scheelite-type YVO4 in I41/a, -3% biaxial strain in the (100) plane
functional: DD-RSH-CAM
calculated minimum direct energy gap: 5.629 eV
measured: unstrained YVO4 (I41/amd): optical gap = 4.0 eV (absorption edge, approximate)

tetragonal ScTaO4 (scandium orthotantalate) in I4_1md, tetragonal
functional: MN12-SX
calculated minimum direct energy gap: 5.321 eV

monoclinic AlGaB2P4 in Pm, monoclinic, -1.6% biaxial strain in the (100) plane
functional: mBJ
calculated minimum direct energy gap: 1.147 eV

rhombohedral SnCaAg2Cl6 in R3, rhombohedral
functional: r2SCAN
calculated minimum direct energy gap: 3.555 eV

trigonal GaCdInF6 in P312, trigonal, +2.4% biaxial strain in the (0001) plane
functional: r2SCAN
calculated minimum direct energy gap: 3.076 eV

trigonal Ag2AsGaO4 in P-3m1, trigonal
functional: WC
calculated minimum direct energy gap: 1.439 eV

Al3InP2As2 in Pmm2
functional: r2SCAN
calculated minimum direct energy gap: 1.682 eV

rhombohedral In2PAs in R3m, rhombohedral, +3% biaxial strain in the (0001) plane, other dimensions held
functional: MS1
remark: doubtful: the gap is so narrow that the bands may be crossed or inverted
calculated minimum direct energy gap: 0.063 eV

trigonal Ta2K3SbO9 in P-3m1, trigonal
functional: DSH+SOC
calculated minimum direct energy gap: 5.928 eV

trigonal YLiS2 in P-3m1, trigonal
functional: WC
calculated minimum direct energy gap: 2.360 eV

rhombohedral PbBaTe2 in R-3m, rhombohedral, on the lattice of SrPbTe2
functional: HISS
calculated minimum direct energy gap: 2.405 eV

rhombohedral AlBiSe3 in R3m, rhombohedral
functional: DD-RSH-CAM
calculated minimum direct energy gap: 1.583 eV

Sr2Pb in Fm-3m
functional: PBE0
calculated minimum direct energy gap: 1.495 eV

trigonal TiCsO6Br in P312, trigonal
functional: TASK
calculated minimum direct energy gap: 2.060 eV

monoclinic Se2S in C2, monoclinic, +1% biaxial strain in the (010) plane
functional: HSE06+D3
calculated minimum direct energy gap: 2.754 eV

rhombohedral ZnCd2Mg2Te5 in R3m, rhombohedral, +2.25% shear strain between [0001] and [1-100]
functional: HSE12
calculated minimum direct energy gap: 2.309 eV

hexagonal BaO (barium monoxide) in P6_3/m, hexagonal
functional: GW (G0W0@HSE06)
calculated minimum direct energy gap: 3.044 eV
measured: BaO (NaCl type, Fm-3m): smallest direct gap = 3.98 eV (single crystal, 2 K, direct gap at X point)

tetragonal Cd4MgS5 in I-4, tetragonal
functional: r2SCAN
calculated minimum direct energy gap: 1.999 eV

PbZn3Se2STe in Cm, on the lattice of CdZn3Se2STe
functional: TPSSh
calculated minimum direct energy gap: 1.947 eV

zinc-blende aluminium arsenide, -1% biaxial strain in the (111) plane
functional: DSH
calculated minimum direct energy gap: 3.169 eV
measured: unstrained AlAs (zincblende, F-43m): smallest direct gap = 3.14 eV (300 K, transmission)

rhombohedral HgZrS2 in R-3m, rhombohedral
functional: HSE06
calculated minimum direct energy gap: 0.702 eV

monoclinic SbSO3F in P2_1/m, monoclinic
functional: r2SCANh
calculated minimum direct energy gap: 4.960 eV

tetragonal SnAg2MgSe4 in P-42m, tetragonal, -3% uniaxial strain along [001]
functional: HSE06
calculated minimum direct energy gap: 0.969 eV
energy difference ΔE with respect to the unstrained lattice: 2.134 meV per atom
uniaxial stress (+ tensile, − compressive): -0.795 GPa

hexagonal LiIBr2 in P6_3/mmc, hexagonal, +1% uniaxial strain along [1-100]
functional: revPBE0
calculated minimum direct energy gap: 2.557 eV

orthorhombic GaS (gallium monosulfide) in Pnnm, orthorhombic, -1% uniaxial strain along [100]
functional: RS-DDH
calculated minimum direct energy gap: 3.118 eV
measured: unstrained GaS (P63/mmc): smallest direct gap = 2.92 eV (modulated reflectance at room temperature)

trigonal Al2GaScN4 in P3m1, trigonal, +0.5% uniaxial strain along [0001]
functional: r2SCAN0
calculated minimum direct energy gap: 5.297 eV

cubic AgFr2AsCl6 in Fm-3m, cubic, +2.4% biaxial strain in the (001) plane, other dimensions held
functional: r2SCAN
calculated minimum direct energy gap: 2.614 eV

orthorhombic Hg3MgS2Te2 in Amm2, orthorhombic
functional: HSE06
calculated minimum direct energy gap: 0.524 eV
direction-averaged hole mass mh (harmonic mean): 0.140 m₀

tetragonal TiSiC2 in P-4m2, tetragonal, +2% uniaxial strain along [001]
functional: HSE12s
calculated minimum direct energy gap: 0.911 eV

cubic Mg3NP in Pm-3m, cubic
functional: LDA
calculated minimum direct energy gap: 1.836 eV

SnHgS2 in P-3m1
functional: revTPSS
remark: doubtful: the gap is so narrow that the bands may be crossed or inverted
calculated minimum direct energy gap: 0.608 eV

wurtzite zinc(II) selenide in P6_3mc, hexagonal, +2% biaxial strain in the (11-20) plane
functional: v2-sregTM
calculated minimum direct energy gap: 1.466 eV
measured: unstrained ZnSe (wurtzite, P63mc): band gap = 2.8 eV (300 K, direct)